[rMS-RPBEl] InNiMg (I4mm, no. 107): mean density of states in a window of roughly ±0.2 eV centred on EF = 0.406 states/eV per atom, average band velocity magnitude at EF = 6.309 10⁵ m/s
[HSE06 hybrid DFT] RhZnInO4 (Imma, no. 74): volume per atom = 11.8 Å³/atom
[r2SCAN meta-GGA] MgSiO3 (R3c, no. 161), at 3 GPa: theoretical bandgap energy = 6.64 eV; vs measured: MgSiO3 (enstatite, Pbca) at ambient pressure: band gap 8.8 eV (300 K, normal-incidence specular reflectance)
[DFT (PBEsol)] Zn3Au4Hf (P4/mmm, no. 123) (remark: without LO-TO splitting): maximum zone-center phonon frequency (no LO-TO splitting) = 166 cm-1
[BEEF-vdW] TlO3Br (R3m, no. 160): volume per atom = 20.9 Å³/atom
[r2SCAN+D4] MgCsN3O6 (R3, no. 146): minimum optical phonon frequency ω_min at the Γ point (imaginary modes negative) = 86.70 cm-1, average high-frequency dielectric constant = 2.745, mean long-wavelength refractive index = 1.657, refractive index difference ne − no = -0.040
[DFT (PBEsol)] WVCN (P3m1, no. 156), +1.6% uniaxial strain along [11-20], other dimensions held (remark: doubtful): λ = 0.121, mean free path of electrons at 300 K = 15.04 nm
[r2SCAN+D3(BJ)] SrAs3 (C2/m, no. 12): heat of formation = -0.72 eV/atom
[optB88-vdW+U] CdZn3S3Se (P3m1): volume per atom = 21.7 Å³/atom
[DFT-LDA] Pb3Sn3S4Se2 (P3m1) (remark: without LO-TO splitting): maximum zone-center phonon frequency (no LO-TO splitting) = 234 cm-1
[optPBE-vdW] Hf3Ba3Sb2P4 (P-1, no. 2): heat of formation = -1.03 eV/atom
[DFT-LDA] VO2 (Fm-3m, no. 225): minimum optical phonon frequency ω_min at the Γ point (imaginary modes negative) = 58.40 cm-1
[r2SCAN meta-GGA] TlRh2CaGe (I4mm, no. 107), at 5 GPa: volume per atom = 19.2 Å³/atom
[rev-vdW-DF2] YSc3Al4Pb4 (Cm): mean density of states in a window of roughly ±0.4 eV centred on EF = 0.451 states/eV per atom
[DFT (PBEsol)] Ta2VNb (Fm-3m, no. 225) (remark: without LO-TO splitting): maximum zone-center phonon frequency (no LO-TO splitting) = 213 cm-1
[r2SCAN meta-GGA] SnPdAu (Pmn21, no. 31), on the lattice of AuInSn: mean distance to the closest neighbouring atom = 2.763 Å, ⟨dNN⟩ (Pd site, 4-fold coordination) = 2.807 Å
[r2SCAN meta-GGA] MgPd2Pt (P4/mmm, no. 123): volume per atom = 15.2 Å³/atom
[SevenNet-l3i5 (machine-learned potential)] IrRuGe2 (Pmc21, no. 26): minimum optical phonon frequency ω_min at the Γ point (imaginary modes negative) = 74.36 cm-1
[DFT-LDA] α-Ga2O3 (R-3c): volume per atom = 9.4 Å³/atom; vs measured: Ga2O3 (C2/m): volume 10.44 Å³/atom (273 K, diffraction)
[HSE06+D3] Cl (P21/c, no. 14) (remark: doubtful: it relaxed to a cell whose proportions differ from the given one's by over 8%): theoretical smallest valence-to-conduction band gap at the same k-point = 4.368 eV
[r2SCAN meta-GGA] InLiSe2 (R-3m, no. 166): density = 5.378 g/cc, mean distance to the closest neighbouring atom = 2.774 Å, a-axis lattice constant = 3.924 Å, unit cell dimension c = 19.44 Å, ⟨dNN⟩ (Se site, 6-fold coordination) = 2.785 Å; vs measured: InLiSe2 (orthorhombic, Pna21): density 4.47 g/cm³
[HSE06+D3] γ-GaSe (R3m), +1.6% uniaxial strain along [11-20]: volume per atom = 25.3 Å³/atom; vs measured: unstrained GaSe (P63/mmc): volume 24.13 Å³/atom (diffraction)
[HSE06 hybrid DFT] Sr3PBr3 (Pm-3m, no. 221): theoretical smallest valence-to-conduction band gap at the same k-point = 2.321 eV, mh* (harmonic average over directions) = 0.438 m₀
[r2SCAN+SOC] InCuPdHf (Imm2, no. 44): mean density of states in a window of roughly ±0.4 eV centred on EF = 0.377 states/eV per atom
[r2SCAN+rVV10] AlB2-type TiB2: theoretical bandgap energy = 0.00 eV; vs measured: band gap 0 eV (a metal, no gap)
[r2SCAN meta-GGA] ordered Mg0.6Zn0.4Se (I-4m2, no. 119), +2% uniaxial strain along [110]: volume per atom = 24.9 Å³/atom
[r2SCAN meta-GGA] BiGaSr2O6 (C2/m, no. 12) (remark: doubtful): static relative permittivity = 20.8
[PET-OMat-S (machine-learned potential)] RhYBC (P4/nmm, no. 129): GH = 61.95 GPa, Hill-averaged Young's modulus = 165.1 GPa, elastic stiffness constant C11 = 232.4 GPa, elastic stiffness constant C12 = 126.7 GPa, elastic stiffness constant C13 = 118.0 GPa, elastic stiffness constant C33 = 292.0 GPa
[DFT (PBEsol)] VZrHf2N4 (Pmmm, no. 47), on the lattice of Hf2ZrTiN4: mean density of states in a window of roughly ±0.2 eV centred on EF = 0.446 states/eV per atom, spin polarization ratio near the Fermi energy = 19.61 %, maximum spin magnetic moment on a single atom = 1.103 Bohr magnetons
[HSE06 hybrid DFT] MoWIrCu (F222): theoretical bandgap energy = 0.00 eV
[r2SCAN+rVV10] ordered TiS1.5Te0.5 (P3m1, no. 156): bulk modulus = 36 GPa
[r2SCAN meta-GGA] Ti2Ta2CN3 (P3m1, no. 156): heat of formation = -1.19 eV/atom